DFT results

GGA-PBEsol run on CdZn3O4 [R3m], +1.5% (0001) biaxial strain finished: volume = 13.0 Å³ per atom
LDA run on Ga2SeS [P-6m2] finished: volume = 21.9 Å³ per atom
GFN1-xTB (tight binding) run on Mo4S5Se3 [Cm] (remark: doubtful: it relaxed to a cell whose proportions differ from the given one's by over 8%) finished: volume = 18.7 Å³ per atom
MEAM (force field) run on β-CuPd, -1% (001) biaxial strain (remark: without LO-TO splitting) finished: highest zone-center phonon frequency = 180 cm⁻¹
GGA-PBEsol run on Sr2GaVN4 [P4mm] finished: density of states within about 0.2 eV of the Fermi level = 0.094 states/eV per atom
GFN1-xTB (tight binding) run on nantokite (CuCl), [001] axis strained by +2%, remaining dimensions unchanged (remark: without LO-TO splitting) finished: highest zone-center phonon frequency = 215 cm⁻¹ [lab value: unstrained CuCl (F-43m): highest zone-centre phonon 173 cm⁻¹ (single crystal, 80 K, Raman)]
GGA-PBEsol run on RuNiSi2 [P21], -1% (001) biaxial strain finished: volume = 11.8 Å³ per atom
PET-OMat-S (machine-learned potential) run on Li4AuInPb2 [R-3m] finished: elastic constant C44 = 12.26 GPa
GGA-PBEsol run on Ru7Rh2Pt5 [P3m1], +1.6% (10-10) biaxial strain finished: density of states within about 0.4 eV of the Fermi level = 1.197 states/eV per atom, energy relative to the unstrained cell = 11.52 meV/atom, mean in-plane stress, positive in tension = 8.110 GPa
HSE06@PBE run on HfSSe [P3m1] finished: theoretical band gap = 1.37 eV
GGA-PBE run on Cr5Te8 [P-3m1], +1% biaxial strain in the (0001) plane finished: density of states within about 0.4 eV of the Fermi level = 0.448 states/eV per atom, spin polarisation near the Fermi level = 66.76 %, largest spin moment on one atom = 3.061 μB, energy relative to the unstrained cell = 1.276 meV/atom, mean in-plane stress, positive in tension = 0.743 GPa
bond-order (force field) run on Cd2SeTe [P3m1], +3% (0001) biaxial strain (remark: without LO-TO splitting) finished: highest zone-center phonon frequency = 206 cm⁻¹
SCAN run on Sc2InAlN4 [R-3m] finished: mean electron effective mass = 0.54 electron masses
GGA-PBE run on BaZrGe2Si2 [Imm2] finished: theoretical band gap = 0.00 eV
GGA-PBE run on VTaO4 [P21] (remark: doubtful) finished: largest spin moment on one atom = 1.787 μB
GGA-PBEsol run on Ba2HgFeS4 [P4/mmm], -1% (110) biaxial strain finished: density of states at the Fermi level = 0.305 states/eV per atom, spin polarisation near the Fermi level = -74.30 %, largest spin moment on one atom = 2.695 μB, energy relative to the unstrained cell = 1.341 meV/atom, mean in-plane stress, positive in tension = -0.768 GPa